With PBEsol, we obtain for a Fe<sub>2</sub>Mo(10-10) slab (P6<sub>3</sub>/mmc, No. 194) (film thickness 12.0 Å) a ⟨d<sub>NN</sub>⟩ of 2.386 angstrom, a slab thickness d between the centres of the outermost atoms of 11.00 angstrom and a minimum nearest-neighbour distance of 2.198 angstrom.

With MACE-MPA-0 (machine-learned potential), we obtain for substitutional Si on the C site in YScCS (R3m, No. 160) (on 1 of 13 sublattice sites) a substitution energy E<sub>sub</sub> of 0.80 eV.

Calculations on a neutral Pd-on-Zr antisite defect in Zr<sub>2</sub>PdSi<sub>2</sub> (P4/mbm, No. 127) (40-atom simulation cell) with HISS (remark: doubtful: the average over energy may be far from the value at the Fermi level itself, and can even change the other way) yield a near-Fermi-level density of states (DOS, window half-width ≈ 0.4 eV) of 0.286 states/eV per atom.

Calculations on a neutral Se-on-Bi antisite defect in BaBiSe<sub>3</sub> (P-1, No. 2) (relative to the pure elements, supercell of 30 atoms) with LDA (remark: doubtful: it includes the strain energy of another functional's geometry) yield a ΔE<sub>f</sub> of 1.88 eV.

Calculations on Al<sub>4</sub>Te<sub>5</sub>S (Cm, No. 8) with PET-OMat-S (machine-learned potential) yield a volume per atom of 33.8 Å³ per atom.

With optB88-vdW, we obtain for a neutral Li interstitial in Hf<sub>2</sub>SeTe<sub>3</sub> (P-3m1, No. 164) (relative to the pure elements, supercell of 36 atoms) (remark: doubtful: it includes the strain energy of another functional's geometry) a ΔE<sub>f</sub> of -1.26 eV.

Calculations on a SrAg<sub>2</sub>Te<sub>2</sub>(10-11) slab (P-3m1, No. 164) (film thickness 3.5 Å) with PBEsol yield a calculated smallest valence-to-conduction band gap at the same k-point of 0.872 eV.

With vdW-DF3-opt2, we obtain for the (100) surface of Al3BP3As (Pmm2) (9.2 Å film) (remark: doubtful: it includes the strain energy of another functional's geometry) a surface energy σ of 0.96 J m⁻².

Calculations on a ThFe<sub>2</sub>Ge<sub>2</sub>(101) slab (I4/mmm, No. 139) (film thickness 3.8 Å) with HSE03 yield a calculated bandgap energy of 0.00 eV.

Calculations on the (110) surface of In2SbTe (P4/mmm) (6.1 Å film) with MS-B86bl (remark: doubtful: it includes the strain energy of another functional's geometry) yield a surface energy σ of 0.16 J m⁻².

Calculations on a Cu<sub>2</sub>HfS<sub>2</sub>Se(001) slab (C2/m, No. 12) (film thickness 13.3 Å) with vdW-DF3-opt2 yield a conduction band minimum below the vacuum level of 4.10 eV.

With LDA, we obtain for a neutral S monovacancy (V_S) (site 1 of 2) in Ge3SSeTe (No. 1) (36-atom supercell, elemental reference states) (remark: doubtful: it includes the strain energy of another functional's geometry) a ΔE<sub>f</sub> of 2.48 eV.

Calculations on a neutral vacant S site (3-fold site) in Rb<sub>2</sub>CaZn<sub>2</sub>S<sub>4</sub> (C2/m, No. 12) (36-atom simulation cell) with GW (G0W0 from HSE06) yield a calculated max. energy gap near E<sub>F</sub> of 3.444 eV and a calculated energy gap between occupied and unoccupied states of 3.444 eV.

Calculations on substitutional N on the S site (site 1 of 2) in Pb<sub>5</sub>S<sub>3</sub>Se<sub>2</sub> (C2/m, No. 12) (on 1 of 9 sublattice sites) with HSE06 yield a substitution energy E<sub>sub</sub> of 4.29 eV.

With r2SCAN, we obtain for Y<sub>2</sub>NiAl<sub>4</sub>Si<sub>2</sub> (I4/mmm, No. 139) (remark: doubtful) a near-Fermi-level density of states (DOS, window half-width ≈ 0.2 eV) of 0.347 states/eV per atom.

Calculations on ZrTi<sub>3</sub>Au<sub>4</sub> (P4mm, No. 99) with WC yield a near-Fermi-level density of states (DOS, window half-width ≈ 0.4 eV) of 0.619 states/eV per atom.

With PBEsol, we obtain for substitutional Mo on the Pd site in L12 Pd<sub>3</sub>Sn (Pm-3m, No. 221) (on 1 of 24 sublattice sites) (remark: doubtful: the moment doesn't fit the electron count, so bands are partly filled on this k-mesh) a net spin magnetic moment per cell of 2.138 μ_B and a maximum site-projected spin moment of 1.094 μ_B.

Calculations on a CrAs<sub>2</sub>(010) slab (Cmc2<sub>1</sub>, No. 36) (film thickness 11.3 Å) with BLYP+U yield a workfunction of 4.87 eV.

Calculations on Cs<sub>3</sub>K<sub>2</sub>LiBi<sub>2</sub> (R-3m, No. 166) with PBEsol yield a volume per atom of 42.4 Å³ per atom.

Calculations on a neutral Zn vacancy in MgCd2ZnTe4 (Pmm2) (32-atom cell, from the pure elements) with r²SCAN+rVV10 yield a ΔE<sub>f</sub> of 2.90 eV.

With PBEsol+SOC, we obtain for the (100) surface of TiAgAl2 (I-4m2) (3.9 Å film) a workfunction of 3.98 eV.

Calculations on Nb<sub>4</sub>B<sub>7</sub>C (P-6m2, No. 187) with HISS (remark: doubtful: the cell and its end members may not have kept one structure) yield an excess enthalpy over a mechanical mixture of P63/mmc NbB<sub>2</sub> and P63/mmc NbC<sub>2</sub> of 4.096 meV/atom.

With sX-LDA, we obtain for a LiMgCl<sub>2</sub>Br(010) slab (P2<sub>1</sub>/m, No. 11) (film thickness 11.3 Å) a calculated smallest valence-to-conduction band gap at the same k-point of 5.376 eV.

Calculations on the (001) surface of V11Fe (Immm) (6.2 Å film) with r2SCAN yield a surface energy σ of 2.89 J m⁻².

Calculations on A15 V<sub>3</sub>Pd with rev-vdW-DF2 yield a near-Fermi-level density of states (DOS, window half-width ≈ 0.4 eV) of 1.359 states/eV per atom.

Calculations on an AuRhO<sub>2</sub>(10-10) slab (P6<sub>3</sub>/mmc, No. 194) (film thickness 8.0 Å) with HISS+SOC (remark: doubtful) yield a calculated smallest valence-to-conduction band gap at the same k-point of 1.562 eV.

With HSE06, we obtain for a neutral vacant N site in Ti<sub>2</sub>BN (Cmcm, No. 63) (relative to the pure elements, supercell of 32 atoms) (remark: doubtful: it includes the strain energy of another functional's geometry) a ΔE<sub>f</sub> of 3.57 eV.

Calculations on an Ag<sub>4</sub>CuIn(110) slab (P4/mmm, No. 123) (film thickness 6.3 Å) with r²SCAN+D3(BJ) yield a surface energy σ of 1.26 J m⁻².

Calculations on a MgCuP(10-10) slab (P-62m, No. 189) (film thickness 5.4 Å) with r2SCAN yield a ⟨d<sub>NN</sub>⟩ of 2.419 angstrom, a slab thickness d between the centres of the outermost atoms of 4.264 angstrom and a minimum nearest-neighbour distance of 2.315 angstrom.

With rev-vdW-DF2, we obtain for an In<sub>5</sub>Te<sub>2</sub>SeS<sub>2</sub>(11-20) slab (R-3m, No. 166) (film thickness 4.1 Å) (remark: doubtful: it includes the strain energy of another functional's geometry) a surface energy σ of 0.28 J m⁻².

Calculations on a neutral Ca-on-Mo antisite in CaMo2Ge2C (P4/mmm) (24-atom cell, from the pure elements) with HSE06 (remark: doubtful: it includes the strain energy of another functional's geometry) yield a ΔE<sub>f</sub> of 2.28 eV.

When GaS (3-layer polytype, R-3m) is measured, the band gap is 2.55 eV (film, room-temperature photoluminescence). With HSE06+D3, we obtain for GaS (R-3m, No. 166) a calculated max. energy gap near E<sub>F</sub> of 2.586 eV and a calculated energy gap between occupied and unoccupied states of 2.586 eV.